Crystal, Symmetry, Case, Functional, Remark, Result, experimental value
CdSSe2Sn2, P3m1, -, vdW-DF-cx, -, elastic tensor component C44 36.18 GPa; polycrystalline Poisson's ratio ν (Hill average) 0.311; isotropic aggregate VP 4.030 km/s; aggregate shear-wave velocity VS 2.111 km/s; θD from elastic constants 240.9 K, -
beta-quartz germanium oxide, -, -, PBEsol, -, lowest zone-centre optic mode frequency (negative when imaginary) -109.7 cm-1, -
hexagonal gallium monophosphide, -, under biaxial strain of -2% in the (10-10) plane, GFN1-xTB (tight binding), without LO-TO splitting, maximum zone-center phonon frequency (no LO-TO splitting) 336 cm-1, "unstrained GaP (zinc blende, F-43m): highest zone-centre phonon 367.3 cm⁻¹ (300 K, Raman scattering)"
AuCuSn2 intermetallic, P3m1, under biaxial strain of -3.6% in the (0001) plane, r2SCAN, -, ε⊥ (normal to the (0001) plane) 3.050 %, -
TiSn3S2Se6, P3m1, -, LDA, doubtful: the gap is so narrow that the bands may be crossed or inverted, calculated minimum direct band gap 0.353 eV, -
stannic selenide, -, "free-standing 2D crystal, isotropic in-plane strain of +1.5%", PBEsol, -, lowest zone-centre optic mode frequency (negative when imaginary) 108.6 cm-1, -
O9TeW2, Cmmm, sheared by +4.5% between the [001] and [010] axes, LDA, -, calculated bandgap 0.5 eV, -
Al2PAs, R3m, -3.6% biaxial strain in the (11-20) plane, PBEsol, without LO-TO splitting, maximum zone-center phonon frequency (no LO-TO splitting) 447 cm-1, -
indium gallium arsenide (InGaAs2), P3m1, -, PET-MAD-S 1.6 (machine-learned potential), -, compression modulus 58 GPa, -
Cl2GeSb2Si, Pmm2, -, LDA, doubtful, density of electronic states g(E) within roughly 0.2 eV on either side of the Fermi level 0.347 states/eV per atom, -
W6PtPd, P4/mmm, -, WC, -, density of electronic states g(E) within roughly 0.2 eV on either side of the Fermi level 0.810 states/eV per atom, -
Co3GeS2Sn, R-3m, under biaxial strain of -1.5% in the (0001) plane, PBEsol, -, total magnetic moment per atom 0.0 μ_B/atom, -
yttrium indium nitride (YInN2), Cm, under biaxial strain of +3.6% in the (010) plane, PBEsol, -, mean atomic volume 14 A^3/atom, -
hexagonal PtSn, -, -0.5% [0001] uniaxial strain, PET-MAD-S 1.6 (machine-learned potential), -, strain energy 0.452 meV per atom; stress along the uniaxial loading direction (positive for tension) -1.388 GPa, -
AuAsSSe, Amm2, at 1 GPa, PBEsol, -, calculated bandgap 0.0 eV, -
rocksalt titanium(III) nitride, -, +0.8% [111] uniaxial strain, GFN1-xTB (tight binding), -, mean atomic volume 9 A^3/atom, unstrained TiN (Fm-3m): volume 9.51 Å³/atom (diffraction)
Cs4HfTiCl12, R-3m, -, PBEsol, -, mean atomic volume 30 A^3/atom, -
Ge4S2SeTe, C2/m, -, PBEsol, -, mean atomic volume 21 A^3/atom, -
In6SSe5, Cm, -, PBE+D3, -, directional harmonic mean hole mass ⟨1/mh*⟩⁻¹ 0.127 m0, -
CdGeH2O4, Pm, "(001) biaxial strain, ε∥ = +1%, ε⊥ = 0", PBEsol, -, calculated bandgap 1.2 eV, -
silver palladium oxide (Ag2PdO2), Immm, P = 8 GPa, PBE, -, lowest zone-centre optic mode frequency (negative when imaginary) 32.25 cm-1, -
zirconium tantalum fluoride (ZrTaF6), I4/mmm, keeping the ZrVF6 lattice, PBEsol, -, average nearest-neighbor distance 2.003 Å; average nearest-neighbor distance at the 6-coordinate Ta site 1.998 Å, -
Be3CdS2Te2, R3m, -, PBE, -, lowest zone-centre optic mode frequency (negative when imaginary) 46.74 cm-1; average ε∞ 6.665, -
strontium aluminum niobium oxide (SrAl2NbO6), R32, -, PBEsol, -, heat of formation -2.7 eV atom⁻¹, -